Computed values

With MACE-MPA-0 (machine-learned potential), we obtain for SrGa2 (#191) (+4.5% uniaxial strain along [1-100]) (remark: without LO-TO splitting) a maximum zone-center phonon frequency (no LO-TO splitting) of 177 cm-1.
With r2SCAN+D3(BJ), we obtain for p-chloranil (C6Cl4O2) (at 1.5 GPa) (remark: without LO-TO splitting) a maximum zone-center phonon frequency (no LO-TO splitting) of 1716 cm-1. When C6Cl4O2 (P21/c) at ambient pressure is measured, the highest zone-centre phonon is 1690 cm⁻¹ (powder, FTIR absorption).
With PET-OMat-S (machine-learned potential), we obtain for In5GaAs3Sb3 (#25) (remark: without LO-TO splitting) a maximum zone-center phonon frequency (no LO-TO splitting) of 210 cm-1.
With PET-OMat-S (machine-learned potential), we obtain for CoPd4In (Cmmm) (remark: without LO-TO splitting) a maximum zone-center phonon frequency (no LO-TO splitting) of 200 cm-1.
Calculations on HgZr2Mo (#123) with PET-OMat-S (machine-learned potential) (remark: without LO-TO splitting) yield a maximum zone-center phonon frequency (no LO-TO splitting) of 204 cm-1.
With PET-MAD-S 1.6 (machine-learned potential), we obtain for BaHfSe3 (#140) (remark: without LO-TO splitting) a maximum zone-center phonon frequency (no LO-TO splitting) of 261 cm-1.
Calculations on CuPt-ordered GaP0.5As0.5 (at 1 GPa) with DFT (r2SCAN) (remark: without LO-TO splitting) yield a maximum zone-center phonon frequency (no LO-TO splitting) of 362 cm-1.
Calculations on InB4NP4 (#160) with MACE-MPA-0 (machine-learned potential) (remark: without LO-TO splitting) yield a maximum zone-center phonon frequency (no LO-TO splitting) of 790 cm-1.
With PET-OMAD-S (machine-learned potential), we obtain for Ca4ZnCu5In2 (#38) (remark: without LO-TO splitting) a maximum zone-center phonon frequency (no LO-TO splitting) of 205 cm-1.
Calculations on Mo6C5 (#12) with DFT (r2SCAN) (remark: without LO-TO splitting) yield a maximum zone-center phonon frequency (no LO-TO splitting) of 793 cm-1.
With PET-OMat-S (machine-learned potential), we obtain for MnPtBi2O8 (#65) (remark: without LO-TO splitting) a maximum zone-center phonon frequency (no LO-TO splitting) of 635 cm-1.
Calculations on KInI3 (#148) with DFT (LDA) (remark: without LO-TO splitting) yield a maximum zone-center phonon frequency (no LO-TO splitting) of 133 cm-1.
With MACE-MPA-0+D3(BJ) (machine-learned potential), we obtain for C4H6N4O4 (R-3) (at 2 GPa) (remark: without LO-TO splitting) a maximum zone-center phonon frequency (no LO-TO splitting) of 3376 cm-1.
With HSE06+D3(BJ), we obtain for C4H10F4GeS2 (P21/c) (at 1.5 GPa) (remark: without LO-TO splitting) a maximum zone-center phonon frequency (no LO-TO splitting) of 3232 cm-1.
With SevenNet-l3i5 (machine-learned potential), we obtain for ordered HgGa1.5Al0.5In (#71) (remark: without LO-TO splitting) a maximum zone-center phonon frequency (no LO-TO splitting) of 154 cm-1.
With PET-OMAD-S (machine-learned potential), we obtain for GaAlBAs3 (#8) (remark: without LO-TO splitting) a maximum zone-center phonon frequency (no LO-TO splitting) of 599 cm-1.
Calculations on La3O (#167) with MACE-MPA-0 (machine-learned potential) (remark: without LO-TO splitting) yield a maximum zone-center phonon frequency (no LO-TO splitting) of 214 cm-1.
Calculations on ZrCo7 (#225) with PET-OMat-S (machine-learned potential) (remark: without LO-TO splitting) yield a maximum zone-center phonon frequency (no LO-TO splitting) of 292 cm-1.
Calculations on Sn2Cd3S3Se2 (#160) with PET-OMat-S (machine-learned potential) (remark: without LO-TO splitting) yield a maximum zone-center phonon frequency (no LO-TO splitting) of 260 cm-1.
Calculations on Au3Cu3Ga2 (#47) with hybrid DFT (HSE06) (remark: doubtful: it relaxed to a cell whose proportions differ from the given one's by over 8%; without LO-TO splitting) yield a maximum zone-center phonon frequency (no LO-TO splitting) of 177 cm-1.
Calculations on Pd4Cd3 (#148) with PET-OMAD-S (machine-learned potential) (remark: without LO-TO splitting) yield a maximum zone-center phonon frequency (no LO-TO splitting) of 186 cm-1.
Calculations on MgSc2Fe (P4/mmm) (-2% biaxial strain in the (001) plane) with hybrid DFT (HSE06) (remark: without LO-TO splitting) yield a maximum zone-center phonon frequency (no LO-TO splitting) of 294 cm-1.
Calculations on Li3PSe4 (#31) with DFT (PBEsol) (remark: without LO-TO splitting) yield a maximum zone-center phonon frequency (no LO-TO splitting) of 444 cm-1.
With hybrid DFT (HSE06), we obtain for Hf2Mn2N (#65) (remark: doubtful; without LO-TO splitting) a maximum zone-center phonon frequency (no LO-TO splitting) of 509 cm-1.
With MACE-MPA-0 (machine-learned potential), we obtain for CdZn3O4 (P-4m2) (remark: without LO-TO splitting) a maximum zone-center phonon frequency (no LO-TO splitting) of 510 cm-1.
With rVV10, we obtain for C5H10N2NiO8 (P-1) (remark: without LO-TO splitting) a maximum zone-center phonon frequency (no LO-TO splitting) of 3390 cm-1.
With DFT (PBEsol), we obtain for Cd2InSbO6 (R3) (remark: without LO-TO splitting) a maximum zone-center phonon frequency (no LO-TO splitting) of 681 cm-1.
With SevenNet-0 (machine-learned potential), we obtain for SrCuSb (#129) (remark: without LO-TO splitting) a maximum zone-center phonon frequency (no LO-TO splitting) of 138 cm-1.
With DFT (PBEsol), we obtain for MgZrIrIn (#216) (remark: without LO-TO splitting) a maximum zone-center phonon frequency (no LO-TO splitting) of 295 cm-1.
With DFT (PBEsol), we obtain for LaZnPS (#166) (remark: without LO-TO splitting) a maximum zone-center phonon frequency (no LO-TO splitting) of 293 cm-1.
Calculations on NiCuSn2 (#11) with DFT (PBEsol) (remark: without LO-TO splitting) yield a maximum zone-center phonon frequency (no LO-TO splitting) of 216 cm-1.
Calculations on TiAg2Al (#225) with PET-OMat-S (machine-learned potential) (remark: without LO-TO splitting) yield a maximum zone-center phonon frequency (no LO-TO splitting) of 222 cm-1.